First-principles data

Formula, Symmetry, System, Theory, Remark, Result, measured
niobium tantalum carbide (NbTaC2), "P4/mmm, no. 123", -, DFT (LDA), without LO-TO splitting, top optical phonon 622 cm-1, -
indium gallium phosphide (In2GaP3), "Cc, no. 9", -, DFT (r2SCAN), -, calculated smallest direct gap 1.240 eV, -
tin silicide (SnSi2), "P3m1, no. 156", -, CHGNet 0.3.0 (machine-learned potential), -, volume 25.2 Å³/atom, -
Ni-Zn-Sn compound Ni3Zn3Sn2, "Pmm2, no. 25", under uniaxial strain of +1% in the [001] direction, MACE-MPA-0 (machine-learned potential), -, volume 14.9 Å³/atom, -
copper indium gallium oxide (Cu2InGaO4), "P-3m1, no. 164", -, SevenNet-l3i5 (machine-learned potential), -, shear modulus (Hill average) 43.37 GPa; Young's modulus (Hill average) 118.0 GPa; elastic constant C11 176.2 GPa; elastic constant C12 89.32 GPa; elastic constant C13 106.0 GPa; elastic constant C33 396.5 GPa, -
TiSiC2, "P3m1, no. 156", "P3m1 ordering, 12% unlike pairs", DFT-PBE, -, volume 11.8 Å³/atom, -
tantalum niobium sulfide (TaNbS5), "I4mm, no. 107", -, DFT-PBEsol, -, energy of formation -0.49 eV/atom, -
gallium aluminum arsenide (Ga2AlAs3), "Imm2, no. 44", under uniaxial strain of -0.8% in the [010] direction, PET-OMat-S (machine-learned potential), -, lowest optical phonon at the zone centre (negative if imaginary) 74.85 cm⁻¹, -
Li2BiGaO4, P-3m1, -, DFT (r2SCAN), -, mean electron mass 0.32 m_e, -
Ru2GeSi, "P2_1, no. 4", under uniaxial strain of +0.8% in the [001] direction, DFT-PBEsol, doubtful: the gap is so narrow that the bands may be crossed or inverted, calculated smallest direct gap 0.276 eV, "unstrained RuSi0.5Ge0.5 (alloy, P213): band gap = 0.2 eV (electrical transport)"
Na2Au2TeSe, "Amm2, no. 38", -, DFT-PBE, -, volume 26.2 Å³/atom, -
GeCSi10, Cm, +1.12% shear strain between [010] and [001], GFN1-xTB (tight binding), without LO-TO splitting, top optical phonon 603 cm-1, -
lead titanium oxide (PbTiO3), "R3m, no. 160", -, hybrid DFT (HSE06), -, calculated smallest direct gap 3.403 eV, -
copper tin zinc oxide (CuSn2ZnO4), "P4/nmm, no. 129", -, r²SCAN+D3(BJ), -, volume 14.3 Å³/atom, -
aluminum nitride (AlN), "F-43m, no. 216", -, DFT (LDA), -, static permittivity 8.2, "AlN (F-43m): static permittivity = 8.07 (film, from the ellipsometric dielectric function)"
titanium nitride (TiN), -, -, DFT-PBE, -, density 5.366 g/cm³; mean distance to the nearest neighbour 2.123 Å; lattice constant a 4.247 Å; mean distance from the Ti site to its 6 nearest neighbours 2.123 Å, "density = 5.4 g/cm³ (face-centred cubic, 298 K), a = 4.241 Å (NaCl type, 298 K, 50.0 at.% N)"
Ru-Ni-Cu compound RuNi2Cu2, "C2/m, no. 12", +3% isotropic strain within the (100) plane, DFT (LDA), -, density of states within about 0.2 eV of the Fermi level 1.551 states/eV per atom; spin polarisation near the Fermi level -5.25 %; largest spin moment on one atom 0.293 μB, -
Mo3Co2Ni, Cmmm, -, DFT-PBEsol, -, energy of formation -0.01 eV/atom, -
rock-salt GaP, Fm-3m, -, GFN1-xTB (tight binding), -, energy relative to the zinc blende structure 350.0 meV/atom, -
Ti2CN, "Pmm2, no. 25", +2.4% isotropic strain within the (100) plane, DFT (r2SCAN), -, volume 10.7 Å³/atom, -
rock-salt CdS, "Fm-3m, no. 225", -, PET-OMAD-S (machine-learned potential), -, volume 19.7 Å³/atom, CdS (F-43m): volume = 24.81 Å³/atom (diffraction)
Au6In4SnBi, C2/m, -2.4% biaxial strain in the (010) plane, DFT (r2SCAN), -, density of states within about 0.4 eV of the Fermi level 0.386 states/eV per atom, -
CoNiGeSi, "Pm, no. 6", "uniaxial [001] strain of +2%, laterally clamped", DFT-PBEsol, -, "density of states within about 0.2 eV of the Fermi level 0.377 states/eV per atom; energy relative to the unstrained cell 4.035 meV/atom; uniaxial stress, positive in tension 5.149 GPa", -
indium gallium aluminum phosphide (InGa2Al3P6), "Pm, no. 6", +0.5% isotropic strain within the (010) plane, PET-OMat-S (machine-learned potential), -, "energy relative to the unstrained cell 0.531 meV/atom; mean in-plane stress, positive in tension 0.788 GPa", -